DFT results

Crystal, Symmetry, System, Functional, Remark, Result, measured
CuAu-type NbIr, -, "Rh_Nb, with 12.5% rhodium", r²SCAN+SOC, -, density of states N(E) averaged over approximately E_F ± 0.4 eV 0.757 states/eV per atom, -
Cd2HgSeTe2, C2, "neutral Se vacancy, 24-atom cell, from the pure elements", DFT-LDA, doubtful: it includes the strain energy of another functional's geometry, energy of formation 1.9 eV, -
Cu₂CdGeS₃Se(010) slab, Cm, 11.7 Å thick, DFT-LDA, -, electron affinity (EA) 4.8 eV, -
RuCo₂Ni(112̄0) slab, P6̄m2, 3.8 Å thick, HSE06 hybrid DFT, doubtful: it includes the strain energy of another functional's geometry, surface energy 1.9 J m⁻², -
CaH12O6Cl2, P321, "neutral Cl vacancy, 42-atom cell, from the pure elements", WC, doubtful: it includes the strain energy of another functional's geometry, energy of formation 4.3 eV, -
NiCuSn₂, Pmma, -, r2SCAN meta-GGA, -, lattice constant a 5.018 Å; length of lattice vector b 4.030 Å; c 7.121 Å, -
hafnon (HfSiO₄), -, "Re_Si, with 12.5% rhenium", MS0, doubtful: the cell isn't fully relaxed, total spin moment m_s of the cell 3 Bohr magnetons; maximum local spin moment 2.212 Bohr magnetons, -
Ru(0001) slab, R3̄m, 17.1 Å thick, WC, -, density of states N(E) averaged over approximately E_F ± 0.2 eV 0.999 states/eV per atom, -
Sc₅Sb₄S(100) slab, I4/mmm, 8.1 Å thick, HSE03, -, computed bandgap energy 0.0 eV, -
ScNi₉Ge₂, P4/mmm, "Si_Ge, site fraction 1/8", r2SCAN meta-GGA, -, density of states N(E) averaged over approximately E_F ± 0.4 eV 0.746 states/eV per atom, -
Sn₄SeS₃Te₄, Cm, -, DFT-LDA, doubtful: it includes the strain energy of another functional's geometry, E_form -0.3 eV per atom, -
HfSnS₂Te₂, P3̄m1, -, r²SCAN+D3(BJ), doubtful, density of states N(E) averaged over approximately E_F ± 0.4 eV 0.182 states/eV per atom, -
Al8Si, I4/mmm, "(101) surface, 10.8 Å film", DFT (PBEsol), -, surface energy 1.1 J m⁻², -
CsInVCl₆(112̄0) slab, P312, 6.5 Å thick, DFT (PBEsol), not the ground state, magnetization M 0.3 Bohr magnetons per atom, -
Au3Cu2, I4/mmm, -, EAM (force field), -, G_H 39.15 GPa; modulus of elasticity (Hill average) 110.1 GPa; elastic stiffness c11 253.8 GPa; elastic stiffness c12 138.2 GPa; elastic stiffness c13 184.7 GPa; elastic stiffness c33 239.3 GPa, -
Be₆NiZn(112̄0) slab, R3̄m, 7.3 Å thick, HSE12, -, density of states N(E) averaged over approximately E_F ± 0.2 eV 0.190 states/eV per atom, -
BaRu₂O₈(110) slab, C2/m, 9.4 Å thick, HSE06 hybrid DFT, -, electron affinity (EA) 6.0 eV, -
AuBi, Fddd, -, HSE06 hybrid DFT, -, computed bandgap energy 0.0 eV, -
RbKMg₂H₆, P4/mmm, "Ba_K, site fraction 1/4", PET-OMat-S+D3(BJ) (machine-learned potential), -, substitution energy -0.7 eV, -
zircon-type LuCrO₄, -, -, DFT (PBEsol), -, mean atomic volume 12 Å3/atom, volume = 12.76 Å³/atom (diffraction)
orthorhombic perovskite YScO₃, -, "Fe_Sc, with 25% iron", HSE06 hybrid DFT, doubtful: two programs disagree under PBEsol, computed largest gap near E_F 3.710 eV; computed gap between the highest occupied and lowest unoccupied levels 3.710 eV; total spin moment m_s of the cell 5 Bohr magnetons; maximum local spin moment 4.168 Bohr magnetons, "YScO3 (phase not stated): band gap = 5.8 eV (film, co-sputtered on Ge)"
GaAlO3, Cm, "Cl substituting for O (site 1 of 9), 1 in 27", DFT-LDA, -, computed largest gap near E_F 2.574 eV; computed gap between the highest occupied and lowest unoccupied levels 0.000 eV, "GaAlO3 (alloy, R-3c): band gap = 6.45 eV (film, XPS energy-loss onset)"
GaBP₂, Cmmm, -, DFT (PBEsol), -, E_form -0.2 eV per atom, -
KRhF₆, R3̄m, -, SevenNet-l3i5 (machine-learned potential), without LO-TO splitting, top zone-centre optical mode 561 cm^-1, -
YAlN₂, Pna2₁, "Pb_Y, site fraction 1/8", HSE06 hybrid DFT, -, computed largest gap near E_F 1.127 eV; computed gap between the highest occupied and lowest unoccupied levels 0.848 eV; total spin moment m_s of the cell 1 Bohr magnetons; maximum local spin moment 0.254 Bohr magnetons, -
K2ScBiTe4, P2/m, "Cl substituting for Te (next to 2 Bi, 3 K and 1 Sc), 1 in 16", r2SCAN meta-GGA, -, lattice constant a 7.819 Å; length of lattice vector b 4.424 Å; c 8.459 Å; average distance from the impurity site to the 6 nearest atoms 3.295 Å; relative variation of the volume per atom -0.235 %, -
Ti₂Cu₃Al(010) slab, Cmmm, 19.0 Å thick, AM05, doubtful: it includes the strain energy of another functional's geometry, surface energy 2.3 J m⁻², -
La₂Pd₆SnGe, C2/m, -, PET-MAD-S 1.6 (machine-learned potential), -, G_H 26.99 GPa; modulus of elasticity (Hill average) 73.32 GPa; maximum zone-centre phonon frequency ω_max of the modelled cell 285.1 cm^-1; mixing enthalpy with respect to Imma LaPd₃Ge and Imma LaPd₃Sn 0.144 meV atom⁻¹; polycrystalline Poisson's ratio ν (Hill average) 0.358; longitudinal acoustic velocity (polycrystalline average) 3.722 km/s, -
HfZr3Se12, Cm, -, rev-vdW-DF2, doubtful: it includes the strain energy of another functional's geometry, mixing enthalpy with respect to P21/m HfSe₃ and P21/m ZrSe₃ -0.026 meV atom⁻¹, -
MoCr₄Pt, F4̄3m, "Mo_Pt⁰, supercell size: 24 atoms", r²SCAN+SOC, -, density of states N(E) averaged over approximately E_F ± 0.4 eV 0.953 states/eV per atom, -
Y₉Zn₂Ga, Cmmm, -, DFT (PBEsol), -, mean atomic volume 27 Å3/atom, -
CsKCa₂Bi₂, P4mm, -, HSE06 hybrid DFT, -, lattice constant a 5.471 Å; c 8.759 Å; crystal density 4.245 g/cm³; average nearest-neighbor distance 3.442 Å; mean separation ⟨d⟩ between potassium and its 14 closest neighbors 4.295 Å, -